When tetragonal Zn₂SiO₄ (zinc silicate) (#121) (at 3 gigapascals) is calculated with r²SCAN, the volume per atom is 12.0 Å^3/atom. In experiments on Zn2SiO4 (R-3) at ambient pressure, the volume is 12.42 Å³/atom (diffraction). When rhombohedral InB₄AsSb₄ (#160) is calculated with r²SCAN, the volume per atom is 20.6 Å^3/atom. We ran LDA on orthorhombic AgCNS (Pnnm) (-3% biaxial strain in the (001) plane) and found that its volume per atom is 18.1 Å^3/atom. In experiments on unstrained AgCNS (Pnnm), the volume is 20.16 Å³/atom (diffraction). We ran GGA-PBEsol on monoclinic ZnMgSeTe (#9) and found that its volume per atom is 27.2 Å^3/atom. We ran GGA-PBEsol on Ta4AuC2As (P-6m2) and found that its volume per atom is 14.2 Å^3/atom. We ran HSE on tetragonal Ga₂Hf₂La (#139) and found that its volume per atom is 23.6 Å^3/atom. When hexagonal AlRh₃ (#194) is calculated with r²SCAN+SOC, the volume per atom is 13.7 Å^3/atom. We ran HSE on orthorhombic InB₃Sb₂As₂ (#38) (-1.5% (001) biaxial strain) and found that its volume per atom is 18.8 Å^3/atom. When Hg2Zn3S5 (R3m) (+2% uniaxial strain along [11-20]) is calculated with PBE0, the volume per atom is 22.3 Å^3/atom. When orthorhombic HgCd₂STe₂ (#44) is calculated with Stillinger-Weber (force field), the volume per atom is 30.7 Å^3/atom. We ran GGA-PBEsol on AlVO4 (P2/c) and found that its volume per atom is 9.1 Å^3/atom. We ran GGA-PBEsol on PbZn2HgSe2Te2 (Cm) and found that its volume per atom is 28.7 Å^3/atom. When orthorhombic Y₂SiGe₃ (#20) is calculated with r²SCAN, the volume per atom is 21.1 Å^3/atom. When NiAs-type barium monoxide (#194) (+2% (101̄0) biaxial strain) is calculated with PET-OMAD-S+D3(BJ) (machine-learned potential), the volume per atom is 19.9 Å^3/atom. We ran GGA-PBEsol on rhombohedral RbClF₂ (#166) and found that its volume per atom is 25.9 Å^3/atom. We ran GGA-PBEsol on trigonal Al₂Cu₃PdZr₂ (#156) and found that its volume per atom is 15.5 Å^3/atom. When Cu2CdSiS2Te2 (C2) (-2% uniaxial strain along [001]) is calculated with LDA, the volume per atom is 22.2 Å^3/atom. We ran r²SCAN+SOC on tetragonal ZnBaSr₄ (#123) and found that its volume per atom is 48.1 Å^3/atom. When α-Bi2SeO5 (Aem2) (+1.6% biaxial strain in the (100) plane) is calculated with rVV10, the volume per atom is 16.7 Å^3/atom. Experimentally, unstrained Bi2SeO5 (Aem2) has a volume of 15.91 Å³/atom (293 K, diffraction). We ran GGA-PBEsol on orthorhombic In₂ScN₃ (#71) and found that its volume per atom is 12.1 Å^3/atom. When monoclinic HgBa₂O₂Br₂ (#12) (uniaxial [001] strain of -1.2%) is calculated with SevenNet-l3i5+D3(BJ) (machine-learned potential), the volume per atom is 26.7 Å^3/atom. We ran MACE-MPA-0 (machine-learned potential) on cubic RuBa₂BO₆ (#225) (remark: not the ground state) and found that its volume per atom is 11.9 Å^3/atom. When orthorhombic Zn₂CdTe₃ (#20) is calculated with GGA-PBEsol, the volume per atom is 29.8 Å^3/atom. We ran GGA-PBEsol on monoclinic Sn₂ZrHfS₈ (#12) and found that its volume per atom is 23.0 Å^3/atom.